First-principles data

When chromium oxyhydroxide (R3m, #160) is calculated with r2SCAN+rVV10, the electron band mass is 2.33 m_0. When ThPtGa (P-62m, #189) is calculated with r2SCAN meta-GGA, the total magnetic moment per atom is 0.00 μB per atom. We ran evGW0 on Na3Br3(ClO2)2 (C2/m, #12) and found that its theoretical bandgap energy is 4.46 eV. When full-Heusler LiIrGa2 is calculated with isotropic Eliashberg theory in PBEsol, the isotropic Eliashberg Tc is 3.7 K. As measured, LiIrGa2 (Fm-3m) has a superconducting temperature of 2.94 K (by heat capacity, on a polycrystal). We ran r2SCAN meta-GGA on TiPdAu2 (Pmmn) (remark: the magnetic order is undecided) and found that its site magnetic moment (max.) is 0.37 Bohr magnetons, its μ0M is 0.00 T, its magnitude of the spin polarisation P at the Fermi energy is 0.0 % and its energy advantage of parallel spin alignment over the best alternative arrangement is -5 meV per magnetic atom. When potassium germanium bromide (R-3, #148) is calculated with r2SCAN+rVV10, the formation energy from the elements is -1.12 eV atom⁻¹. When ordered K0.5Na0.5IO3 (P2_1/c, #14) is calculated with DD-r2SCANH with spin-orbit coupling, the smallest vertical gap relative to the band gap Eg, both from DD-r2SCANH is 0.19 eV. When NaAlSeS (Pna21) is calculated with G0W0 with the Wannier-Mott model (from r2SCAN) (remark: estimated for the indirect exciton, with the direct one at 5.02 eV, and with the binding by the Wannier-Mott model), the theoretical optical gap E_opt from G_0W_0 plus the Bethe-Salpeter equation is 4.84 eV. We ran r2SCAN+rVV10 on K4Hf3Se14 (C2/c, #15) and found that its cell volume per atom is 27.9 Å3/atom. When C54 niobium disilicide is calculated with r2SCAN+rVV10, the total magnetic moment per atom is 0.00 μB per atom. We ran r2SCAN+rVV10 on BaAuIn3 (I4mm, #107) and found that its formation energy from the elements is -0.61 eV atom⁻¹. We ran PBEsol, Reuss's bound at 300 K on DyCoIn5 (P4/mmm, #123) and found that its PBEsol Reuss bulk modulus KR at 300 K is 74.1 GPa. We ran r2SCAN+rVV10 on AgTeO2(NO3) (Pbcn, #60) and found that its total magnetic moment per atom is 0.00 μB per atom. When barium zinc orthosilicate (I-4, #82) is calculated with r2SCAN meta-GGA, the cell volume per atom is 15.3 Å3/atom. We ran GGA-PBEsol on Sm2CdGe2 (P4/mbm, #127) and found that its PBEsol orientation-averaged coefficient of linear thermal expansion α at 300 K in the full quasiharmonic approximation is 14.3 ×10⁻⁶ K⁻¹ and its fraction of the positive thermal expansion canceled by negative-Grüneisen modes at 300 K (PBEsol) is 0.0 %. We ran r2SCAN+rVV10 on iridium(III) iodide (C2/m, #12) and found that its theoretical bandgap energy is 1.42 eV. Measurements on IrI3 (C2/m) find a band gap of 1.49 eV (powder, 295 K, diffuse reflectance). We ran r2SCAN meta-GGA on BiReO4 (Cmcm, #63) and found that its formation energy from the elements is -1.58 eV atom⁻¹. When KTa3S6 (P-62m, #189) is calculated with r2SCAN+rVV10, the ρ_calc is 5.53 g/cc, the formation energy with respect to competing phases is -17 meV per atom, the cohesive energy is 5.77 eV atom⁻¹ and the electronic density of states at the Fermi level N(EF) is 0.44 per eV per atom. We ran r2SCAN+rVV10 on ordered Cs0.6Na0.4H (I4/mmm, #139) and found that its formation energy from the elements is -0.30 eV atom⁻¹. We ran GGA-PBEsol on CaZn (Pm-3m, #221) and found that its resistivity ρ at 300 K is 14.8 uOhm cm. We ran DD-RSH-CAM on KBeBO3 (C2/m, #12) and found that its theoretical smallest vertical gap relative to the band gap Eg, both from DD-RSH-CAM is 0.00 eV. We ran r2SCAN meta-GGA on barium uranate (R-3m, #166) and found that its cell volume per atom is 15.0 Å3/atom. We ran isotropic Eliashberg theory in PBEsol on Ba2Bi (I4/mmm, #139) and found that its isotropic Eliashberg Tc is 0.5 K. When Ga4Se3S (P3m1) is calculated with r2SCAN+D4, the formation energy from the elements is -0.69 eV atom⁻¹. We ran DD-r2SCANH with spin-orbit coupling on potassium tribromide (Pnma, #62) and found that its theoretical bandgap energy is 4.11 eV. When BaAl2Si2 (I4/mmm, #139) is calculated with r2SCAN meta-GGA, the formation energy from the elements is -0.36 eV atom⁻¹. When Au3PbBi2 (P-6m2, #187) is calculated with r2SCAN meta-GGA, the cell volume per atom is 26.3 Å3/atom. We ran r2SCAN+rVV10 on CsPSe3 (Pbcm, #57) and found that its theoretical minimum direct band gap is 0.29 eV. We ran r2SCAN+U on mcconnellite (cuprous chromite) and found that its ρ_calc is 5.62 g/cc and its formation energy with respect to competing phases is -50 meV per atom. We ran r2SCAN+D4 on BSeBr (P21/c) and found that its ρ_calc is 3.60 g/cc. We ran r2SCAN+rVV10 on Ac2Cu2I (P-6m2, #187) and found that its total magnetic moment per atom is 0.00 μB per atom. When TeSe5 (C2) is calculated with HSE06 hybrid DFT, the theoretical bandgap energy is 1.01 eV.